Computed values

Compound & Space group & System & measured & Method & Remark & Result \\
\hline
B2 RuSc & - & - & volume = 16.43 Å³/atom (diffraction) & DFT (PBE) & - & volume 16.6 A^3/atom \\
ordered Hf$_{0.5}$Ti$_{0.5}$SSe & - & two-dimensional crystal, +1.6% equibiaxial in-plane strain & - & DFT (r2SCAN) & - & electron affinity (EA) 5.52 eV \\
Ni4GeSi & P-6m2 & - & - & PET-OMat-S (machine-learned potential) & - & volume 11.4 A^3/atom \\
CoAl & C2/m & (010) biaxial strain, ε = +2% & - & DFT (PBEsol) & - & magnetic moment per atom 0.11 μB/atom \\
FeCo$_2$Ni$_4$Au & Pmm2 & - & - & MACE-MPA-0 (machine-learned potential) & - & lowest optical phonon frequency at Γ (imaginary shown as negative) 101.6 cm^-1 \\
LiAlPtSn & F-43m & - & - & DFT (PBEsol) & - & bulk modulus B$_0$ 109 GPa \\
ordered Na$_{0.6}$Li$_{0.4}$F & R-3m & +4.5% [0001] uniaxial strain & - & DFT (PBEsol) & - & m$_e$* 0.67 m0 \\
BiAlO$_3$ & R3m & - & - & PBE+D3(BJ) & without LO-TO splitting & top zone-centre optical mode 661 cm^-1 \\
GeBiSb3Te7 & P3m1 & - & - & rev-vdW-DF2 & - & a 4.325 Å; unit cell dimension c 23.75 Å; crystal density 6.649 g/cm3; ⟨d$_{NN}$⟩ 3.043 Å; minimum first-shell coordination distance d$_{min}$ of Sb 3.026 Å; longest Sb–X distance (X = first-shell neighbor) 3.197 Å \\
HfZrNb2O8 & Pm & - & - & DFT (PBEsol) & - & average Nb-site bond length (5 nearest neighbors) 2.077 Å \\
ordered PtPdGe$_{0.5}$Si$_{1.5}$ & Pm & -1.5% [010] uniaxial strain & - & SevenNet-l3i5 (machine-learned potential) & - & volume 15.6 A^3/atom \\
NbWS$_3$Te & Pm & (001) biaxial strain, ε = -0.5% & - & PBE+D3(BJ) & - & a 5.711 Å; lattice parameter b 3.289 Å; unit cell dimension c 12.33 Å; crystal density 7.177 g/cm3; ⟨d$_{NN}$⟩ 2.471 Å; minimum first-shell coordination distance d$_{min}$ of Nb 2.414 Å \\
HfVMn & Imma & +2% [001] uniaxial strain & - & WC & - & volume 14.8 A^3/atom \\
Ag3NbSe4 & P-42m & - & - & DFT (r2SCAN) & doubtful: it includes the strain energy of another functional's geometry & energy relative to the ordered P-43m structure 68.97 meV atom⁻¹ \\
Mo$_2$RhNiAl$_4$ & R-3m & at 12 GPa & - & revPBE & - & theoretical E$_g$ 0.00 eV \\
Al$_2$SbBr & Cm & - & - & PBE+D3(BJ) & - & a 16.27 Å; lattice parameter b 4.241 Å; unit cell dimension c 10.17 Å; crystal density 3.822 g/cm3; ⟨d$_{NN}$⟩ 2.583 Å; ∠(a, c) of the conventional cell 108.3 degrees \\
purple plague (AuAl2) & Fm-3m & - & - & DFT (LDA) & - & bulk modulus B$_0$ 124 GPa \\
TiSiO$_4$ & C2 & (001) biaxial strain, ε = +2% & - & MS2 & doubtful & m$_e$* 7.66 m0 \\
Ba$_2$TiNbS$_6$ & P-3m1 & -1.6% [1-100] uniaxial strain & - & CHGNet 0.3.0 (machine-learned potential) & doubtful: this method may have relaxed the cell to another structure than the given one & volume 23.8 A^3/atom \\
SrHCl & P63/mmc & - & - & PET-OMAD-S (machine-learned potential) & without LO-TO splitting & top zone-centre optical mode 1024 cm^-1 \\
MoReS$_3$Te & P3m1 & - & - & DFT (PBE) & - & average DOS within approximately ±0.2 eV of the Fermi level 0.455 states/eV per atom; spin polarisation in the vicinity of the Fermi level 9.44 %; highest spin moment of any atom 0.322 μB \\
4H-Au & P6$_3$/mmc & - & - & DFT (PBEsol) & - & lowest optical phonon frequency at Γ (imaginary shown as negative) 28.89 cm^-1 \\
LaPd2Sb2 & P4/nmm & - & - & optB88-vdW & - & average DOS within approximately ±0.2 eV of the Fermi level 0.381 states/eV per atom \\
PdNi$_3$Ge$_2$Si$_2$ & Pm & (001) biaxial strain, ε = +1% & - & DFT (PBE) & - & volume 13.8 A^3/atom \\
CdSnO$_3$ & R32 & - & CdSnO3 (phase not stated): bulk modulus = 185 GPa & MACE-MPA-0 (machine-learned potential) & - & bulk modulus B$_0$ 138 GPa \\
Pb$_2$CdSeTe$_2$ & P-3m1 & - & - & PET-OMat-S (machine-learned potential) & - & lowest optical phonon frequency at Γ (imaginary shown as negative) 33.34 cm^-1 \\
Rb$_2$CaZnF$_6$ & P4/mmm & using the K$_2$CaZnF$_6$ cell parameters & - & DFT (PBEsol) & - & ⟨d$_{NN}$⟩ 2.236 Å; average Rb-site bond length (12 nearest neighbors) 3.006 Å \\
AuAlS$_2$ & P6$_3$/mmc & - & - & SevenNet-0 (machine-learned potential) & - & lowest optical phonon frequency at Γ (imaginary shown as negative) 34.10 cm^-1 \\
LiIr & P-6m2 & - & volume = 13.36 Å³/atom (diffraction) & DFT (r2SCAN) & - & volume 13.3 A^3/atom \\
TiMn3O6 & R3 & - & - & MACE-MPA-0 (machine-learned potential) & - & second-order elastic constant C$_{44}$ 41.84 GPa; ν$_{VRH}$ 0.352; v$_L$ (polycrystal) 7.094 km/s; polycrystalline shear wave velocity 3.391 km/s; Debye temperature from elastic constants 509.7 K \\
SrBi & Cmcm & at 3 GPa & - & PET-OMAD-S (machine-learned potential) & - & volume 32.9 A^3/atom \\
CaAl$_2$HfO$_6$ & Imm2 & - & - & DFT (LDA) & - & volume 9.6 A^3/atom \\